alpha-elemental tin, +1.6% [001] uniaxial strain by TM -> average volume per atom 34.5 A^3/atom; vs measured: unstrained Sn (Fd-3m): volume = 34.19 Å³/atom (diffraction)
AuSrBaAs [F-43m] by DFT-r2SCAN -> average volume per atom 29.8 A^3/atom
BeZn3S2Se2 [Amm2] by DFT (LDA) -> average volume per atom 18.7 A^3/atom
Ni3Rh2 [Immm], (100)-plane biaxial strain: -0.5% by DFT-HSE06 -> average volume per atom 12.5 A^3/atom
rhombohedral BaBiO3 [R-3], +0.8% uniaxial strain along [0001] by rMS-RPBEl -> average volume per atom 17.2 A^3/atom; vs measured: unstrained BaBiO3 (R-3): volume = 16.58 Å³/atom (diffraction)
GaMoO4 [I41md] by HSE12 -> average volume per atom 10.5 A^3/atom
SnGeSi6 [Pm] by DFT-HSE06 -> average volume per atom 22.0 A^3/atom
wurtzite gallium(III) antimonide by PET-OMAD-S (machine-learned potential) -> average volume per atom 28.5 A^3/atom
W2Rh2CuAl3 [P4mm] by vdW-DF-cx -> average volume per atom 14.5 A^3/atom
Al5AsSb4 [R3m], (0001)-plane biaxial strain: -1.6% by DFT-r2SCAN -> average volume per atom 27.5 A^3/atom
Sn2Ge5C [Cmm2] by DFT-PBEsol -> average volume per atom 22.3 A^3/atom
ZrVCN [R3m] by MS1 -> average volume per atom 10.6 A^3/atom